1. Ba3Y4O9 in R3: HSE calculated widest band gap in the vicinity of the Fermi level 4.932 eV, calculated occupied-unoccupied gap 4.932 eV [expt.: band gap 5.59 eV (powder, diffuse reflectance)]
2. Mg3N2 in Ia-3, Cd substituting for Mg, 1 in 24: HSE calculated widest band gap in the vicinity of the Fermi level 2.508 eV, calculated occupied-unoccupied gap 2.508 eV [expt.: undoped Mg3N2 (Ia-3): band gap 2.8 eV]
3. RbKCa2Sb2 in P4mm: r2SCAN0 calculated widest band gap in the vicinity of the Fermi level 3.027 eV, calculated occupied-unoccupied gap 3.027 eV
4. La2PtN2 in I4/mmm, As(N), 1 in 10: HSE12 calculated widest band gap in the vicinity of the Fermi level 0.208 eV, calculated occupied-unoccupied gap 0.208 eV
5. CrGa2AlO6 in R3: HSE calculated widest band gap in the vicinity of the Fermi level 4.977 eV, calculated occupied-unoccupied gap 4.977 eV, maximum spin magnetic moment on a single atom 2.870 μB
6. Cs2ThBrI5 in I4mm, Rb substituting for Cs, 1 in 8: HSE calculated widest band gap in the vicinity of the Fermi level 4.040 eV, calculated occupied-unoccupied gap 4.040 eV
7. Mg2Cd5STe6 in Cm, neutral Vac(Cd) (site 5 of 5), 28-atom cell: HSE (remark: doubtful: the moment doesn't fit the electron count, so bands are partly filled on this k-mesh) calculated widest band gap in the vicinity of the Fermi level 1.236 eV, calculated occupied-unoccupied gap 0.000 eV, total magnetic moment per cell 1.5 μB, maximum spin magnetic moment on a single atom 0.267 μB
8. AgCrTiS4 in I212121: HSEsol calculated widest band gap in the vicinity of the Fermi level 0.565 eV, calculated occupied-unoccupied gap 0.565 eV, maximum spin magnetic moment on a single atom 2.916 μB
9. K7TaAs4 in Pmn21, neutral Vac(As) (6-fold site), 24-atom cell: PBE0 (remark: doubtful) calculated widest band gap in the vicinity of the Fermi level 1.523 eV, calculated occupied-unoccupied gap 1.523 eV [expt.: undoped K7TaAs4 (Pmn21): band gap 1.8 eV]
10. La2Y2Sc2O9 in Cm: HISS calculated widest band gap in the vicinity of the Fermi level 6.193 eV, calculated occupied-unoccupied gap 6.193 eV
11. double perovskite Sr2InSbO6, neutral Vac(In), 40-atom cell: HSE calculated widest band gap in the vicinity of the Fermi level 2.478 eV, calculated occupied-unoccupied gap 0.170 eV, total magnetic moment per cell 3 μB, maximum spin magnetic moment on a single atom 0.573 μB [expt.: Sr2InSbO6 (P21/c): optical gap 4.0 eV (roughly, leaving aside a weak absorption at lower energies, at room temperature, by diffuse reflectance, on a powder)]
12. disodium hexafluoroiridate in P-31m, neutral Vac(F), 27-atom cell: HSE (remark: doubtful) calculated widest band gap in the vicinity of the Fermi level 1.550 eV
13. Sc3GaO6 in R-3, Cd(Sc), 1 in 12: HSE calculated widest band gap in the vicinity of the Fermi level 4.860 eV, calculated occupied-unoccupied gap 0.975 eV, total magnetic moment per cell 1 μB, maximum spin magnetic moment on a single atom 0.517 μB
14. stannite Cu2HgSiTe4 in I-42m, Au(Cu), 1 in 8: HSE calculated widest band gap in the vicinity of the Fermi level 0.764 eV, calculated occupied-unoccupied gap 0.764 eV
15. Ca2MnBr6 in P-31m, neutral Vac(Br), 27-atom cell: BEEF-vdW calculated widest band gap in the vicinity of the Fermi level 1.347 eV, calculated occupied-unoccupied gap 0.406 eV
16. SrI4 in P-1, neutral Vac(I) (next to 2 I and 1 Sr), 30-atom cell: HSE calculated widest band gap in the vicinity of the Fermi level 2.226 eV, calculated occupied-unoccupied gap 0.149 eV, total magnetic moment per cell 1 μB, maximum spin magnetic moment on a single atom 0.476 μB
17. silver orthothiophosphate in Pmn21: HSE12 calculated widest band gap in the vicinity of the Fermi level 2.595 eV, calculated occupied-unoccupied gap 2.595 eV [expt.: band gap 2.43 eV (powder, diffuse reflectance)]
18. roquesite (copper indium disulfide), Mo(Cu), 25% Mo: HSE calculated widest band gap in the vicinity of the Fermi level 0.275 eV, calculated occupied-unoccupied gap 0.000 eV [expt.: undoped CuInS2 (chalcopyrite, I-42d): band gap 1.53 eV]
19. InGa2Al2N5 in Imm2: r²SCAN calculated widest band gap in the vicinity of the Fermi level 2.223 eV, calculated occupied-unoccupied gap 2.223 eV
20. Y3ScO6 in R-3: HSE calculated widest band gap in the vicinity of the Fermi level 6.199 eV, calculated occupied-unoccupied gap 6.199 eV
21. Rb2ZrClBr5 in I4mm, neutral Cl-on-Br antisite (1-fold site), 36-atom cell: BLYP calculated widest band gap in the vicinity of the Fermi level 2.671 eV, calculated occupied-unoccupied gap 2.671 eV
22. MnB2GeO6 in R-3, Sn substituting for B, 1 in 8: r2SCAN+rVV10 (remark: doubtful: the moment doesn't fit the electron count, so bands are partly filled on this k-mesh) calculated widest band gap in the vicinity of the Fermi level 2.105 eV, calculated occupied-unoccupied gap 0.000 eV
23. MgZn5S5Te in P3m1, neutral Zn(i), 48-atom cell: HSE calculated widest band gap in the vicinity of the Fermi level 0.958 eV, calculated occupied-unoccupied gap 0.958 eV
24. Sr4N2BrI in R-3m, P(N), 1 in 8: HSE calculated widest band gap in the vicinity of the Fermi level 2.627 eV, calculated occupied-unoccupied gap 2.627 eV